formula & space group & system & experiment & method & average volume per atom [Å³/atom] \\
\hline
Sr$_{2}$MgAlIn$_{2}$ & Cm, no. 8 & uniaxially strained by +0.75% along [010] & - & GGA-PBEsol & 28.1 \\
Ru$_{2}$Al$_{3}$ & I4/mmm, no. 139 & - & - & OFR2 & 13.4 \\
ScAl3N4 & P3m1 & - & - & GGA-PBEsol & 11.4 \\
NbPt & P2/m, no. 10 & - & - & r²SCAN & 16.2 \\
Li$_{2}$TiN$_{2}$ & P$\bar{3}$m1, no. 164 & uniaxially strained by -1.2% along [1$\bar{1}$00] & - & GGA-PBEsol & 8.6 \\
K$_{2}$Te & Cmcm, no. 63 & - & K2Te (Fm-3m): volume = 46.50 Å³/atom (diffraction) & PET-OMat-S (machine-learned potential) & 40.7 \\
PtPdSi$_{4}$ & P4/mmm, no. 123 & at a pressure of 5 GPa & - & r2SCAN+SOC & 15.5 \\
AuHg$_{2}$InTe$_{4}$ & I$\bar{4}$2m, no. 121 & - & - & DFT-LDA & 32.5 \\